We ran vdW-DF3-opt2 on MoNb2Si (space group P4_2/mmc) (remark: doubtful: it includes the strain energy of another functional's geometry) and found that its formation energy from the elements is -0.4 eV atom⁻¹.

We ran r²SCAN on Ni2P2Tb (space group I4/mmm) and found that its total magnetic moment per atom is 1.2 μ_B/atom.

We ran vdW-DF3-opt1 on strontium on the barium site (Sr(Ba)) in BaCaLi2P2 (space group P-3m1) (1 out of 4) and found that its substitutional energy is -0.1 eV.

We ran PET-OMat-S (machine-learned potential) on K2Li4LuScSb4 (space group C2/m) and found that its atomic volume is 27 Å³ per atom.

When a neutral vacancy on the lithium sublattice (V(Li)) in HfK2Li2Se4 (space group C2/m) (27-atom supercell) is calculated with r²SCAN, the maximum atomic displacement in the host lattice is 0.194 Å.

We ran PET-OMat-S (machine-learned potential) on Pd2PtZn3Zr3 (space group P-62m) and found that its shear modulus (VRH average) is 40.03 GPa, its aggregate Young's modulus Y (VRH) is 108.7 GPa, its elastic tensor component C11 is 186.4 GPa, its elastic tensor component C12 is 106.0 GPa, its elastic tensor component C13 is 105.3 GPa and its elastic tensor component C33 is 147.9 GPa.

Experimentally, BiBrSe (Pnma) has a smallest direct gap of 1.54 eV (film, room-temperature photoluminescence peak). We ran HSE06+D3 on a nanosheet of BiBrSe (space group P6_3mc) (4 ML) (remark: doubtful: two programs disagree under rev-vdW-DF2) and found that its calculated direct band gap is 1.401 eV.

Measurements on undoped InP (zincblende, F-43m) find a band gap of 1.42 eV (0 K). When B substituting for In in zinc-blende InP (space group F-43m) (1 in 16) is calculated with DSH, the calculated widest DOS gap near the Fermi level E_F is 1.472 eV and the calculated HOMO-LUMO gap is 1.472 eV.